When OsIr2PtSi4 (Pm, No. 6) (NM calculation) is calculated with r2SCAN meta-GGA, the volume is 14.2 Å³ per atom.
We ran r2SCAN meta-GGA on Sc2Co3Si5 (Ibam, No. 72) and found that its formation energy is -0.67 eV per atom.
When LiTlO (R-3m, No. 166) is calculated with HSE06 hybrid DFT, the calculated least direct gap is 2.04 eV.
We ran DFT (PBE) on titanium nitride bromide (Pmmn, No. 59) and found that its magnetic moment is 0.00 μB per atom.
We ran r2SCAN meta-GGA on cubic hafnium dioxide and found that its volume is 10.7 Å³ per atom. In experiments on it, the volume is 11.15 Å³/atom (diffraction).
When Ba3PbHf2O9 (P-3m1, No. 164) is calculated with r²SCANh, the magnetic moment is 0.00 μB per atom.
When indium orthovanadate (Cmcm, No. 63) is calculated with DD-r²SCANH with spin-orbit coupling, the calculated band gap is 5.85 eV.
When GdMgAu2 (P4/mmm, No. 123) is calculated with DFT (PBE), the volume is 21.5 Å³ per atom.
When Li2MnAlN4 (Pc, No. 7) is calculated with r2SCAN meta-GGA, the calculated band gap is 0.63 eV.
When NiCrO(AsO4) (C2/c) is calculated with r2SCAN meta-GGA, the volume is 11.4 Å³ per atom.
We ran r2SCAN meta-GGA on TaIr5BeP (P4/mmm, No. 123) and found that its bulk modulus is 325 GPa.
When IrPtCu2 (P4/mmm, No. 123) is calculated with DFT (PBE), the density is 15.68 g/cm³, the energy above competing phases is 226 meV/atom, the cohesive energy is 4.86 eV/atom and the states at Fermi level is 1.53 per eV per atom.
We ran r2SCAN meta-GGA on TaVC (P3m1) and found that its calculated band gap is 0.00 eV.
When K3Cu3P2 (R-3m) is calculated with HSE06 hybrid DFT, the calculated least direct gap is 2.07 eV, the density is 3.22 g/cm³ and the energy above competing phases is -69 meV/atom.
When TiTeBr (Pm, No. 6) is calculated with r2SCAN meta-GGA, the volume is 28.6 Å³ per atom.
We ran DFT (PBE) on trivanadium pentoxide (Cmcm, No. 63) and found that its volume is 11.2 Å³ per atom. When V3O5 (C2/c) is measured, the volume is 10.17 Å³/atom (diffraction).
We ran r²SCAN+rVV10 on LiCrVTe3 (R-3) and found that its largest atomic moment is 3.34 μB, its magnetisation is 0.51 T and its lead of parallel spins over the best other order is 3 meV per magnetic atom.
We ran r2SCAN meta-GGA on Tl7Cu2F11 (Amm2, No. 38) and found that its calculated band gap is 1.38 eV.
We ran DFT (PBE) on CeScSi (I4/mmm, No. 139) and found that its largest atomic moment is 0.97 μB, its magnetisation is 0.27 T, its size of the spin polarisation at Fermi level is 68 % and its lead of parallel spins over the best other order is 31 meV per magnetic atom. As measured, CeScSi (P-1) has an ordered moment of 1.51 μB (for Ce, 1.5 K, neutron powder diffraction).
We ran r2SCAN meta-GGA on TiVCo4Ge2 (P4/mmm, No. 123) and found that its largest atomic moment is 1.23 μB, its magnetisation is 0.61 T, its size of the spin polarisation at Fermi level is 100 % and its lead of parallel spins over the best other order is 47 meV per magnetic atom.
When BaCoN (P6_3/mmc, No. 194) is calculated with HSE06 hybrid DFT, the calculated least direct gap is 2.39 eV.
When Ba2SrSi3O9 (C2/c) is calculated with r2SCAN meta-GGA, the volume is 16.4 Å³ per atom.
We ran HSE06+D3 on aluminum fluoride oxide (Pmmn, No. 59) and found that its calculated least direct gap is 7.81 eV, its density is 3.52 g/cm³ and its energy above competing phases is 81 meV/atom.
When Heusler MnCoGa2 (Fm-3m) is calculated with r2SCAN meta-GGA, the formation energy is -0.13 eV per atom.